DFT results

r2SCAN+U predicts that LiAgMnCl6 (P-31c) has a volume of 21.4 Å³ per atom. r²SCAN gives Cs8Ga11Cl (R-3c) a volume of 36.8 Å³ per atom. r²SCAN predicts that VCuSn4 (P4/mcc) has a volume of 20.5 Å³ per atom. r²SCAN gives Na3Sr2TaS6 (C2/m) a volume of 23.5 Å³ per atom. r2SCAN+rVV10 gives ZrTeS4 (Pmn21) a volume of 24.1 Å³ per atom. r²SCAN gives W5Mo (Cmmm) a volume of 15.9 Å³ per atom. r²SCAN predicts that Co2AuGe4 (R-3m) has a volume of 15.4 Å³ per atom. r2SCAN+rVV10 gives Cs5Sb2I2 (Cmce) a volume of 51.1 Å³ per atom. r2SCAN+rVV10 gives AuRhTe4 (C2/m) a volume of 25.4 Å³ per atom. r²SCAN gives HfTi2Zn3 (P4/mmm) a volume of 16.0 Å³ per atom. r²SCAN gives Lu4Ru7Ge6 (Im-3m) a volume of 16.4 Å³ per atom. In the lab, it shows a volume of 16.45 Å³/atom (diffraction). r2SCAN+U gives NaMn3(HPO4)2(PO4) (C2/c) a volume of 10.9 Å³ per atom. r²SCAN predicts that Nb5GaSi2 (I4/mcm) has a volume of 16.3 Å³ per atom. r2SCAN+U+rVV10 predicts that TlGeVCl6 (P312) has a volume of 28.2 Å³ per atom. r²SCAN predicts that Ca3Si2As4 (C2/c) has a volume of 24.1 Å³ per atom. In the lab, Ca3Si2As4 (P21/c) shows a volume of 23.92 Å³/atom (diffraction). r²SCAN predicts that CrCoSi2 (P21) has a volume of 11.3 Å³ per atom.